Computed values

We ran hybrid DFT (HSE06) on BaCaCdAs2 in Cmc21 and found that its calculated smallest direct gap is 1.347 eV.
We ran DFT (r2SCAN) on the (010) face of Cd3SeTe2 in Cc (13.5 Å thick) and found that its calculated smallest direct gap is 1.535 eV.
When a 2D sheet of CaBi2S4 in R-3m (2L) is calculated with r2SCAN+D3(BJ), the calculated smallest direct gap is 1.624 eV.
When a 2D sheet of BiSbSe2Te in R3m (2L) is calculated with rev-vdW-DF2, the calculated smallest direct gap is 0.567 eV. Experimentally, bulk BiSbSe2Te (alloy, R-3m) has a band gap of 0.26 eV (5 K, onset of infrared transmittance).